Computed values

TiSeS (P-4m2)
functional: DFT-PBEsol
volume per atom: 19.8 Å^3/atom

C7H6As2 (P21)
functional: rVV10
volume per atom: 11.9 Å^3/atom

S2 Ta1 (R$\bar{3}$m, No. 166)
functional: rev-vdW-DF2
volume per atom: 19.4 Å^3/atom
measured: S2 Ta1 (Fmm2): volume = 35.06 Å³/atom (diffraction)

C1 Se2 (P4$_2$/mnm, No. 136), at 2 GPa, started as P41212
functional: rVV10
volume per atom: 25.4 Å^3/atom